First-principles data

Crystal, Symmetry, Case, Theory, Remark, Calculated Eg (direct) [eV], measured
hafnium germanate (HfGeO4), "I-4m2, No. 119", -, GW (G0W0@PBE), -, 5.347, -
marcasite-type RuSb2, Pnnm, +1.5% biaxial strain in the (100) plane, PBE+D2, doubtful: the gap is so narrow that the bands may be crossed or inverted, 0.535, "unstrained RuSb2 (orthorhombic marcasite-type, Pnnm): smallest direct gap 0.79 eV (single crystal, along c, infrared reflectivity)"
zincblende boron phosphide, -, -, HSE06@PBE, -, 4.296, "BP (F-43m): smallest direct gap 4.25 eV (film, photo- and electroreflectance)"
Sc3InAl2N6 (scandium indium aluminum nitride), "C2, No. 5", -, DFT-r2SCAN, -, 2.171, -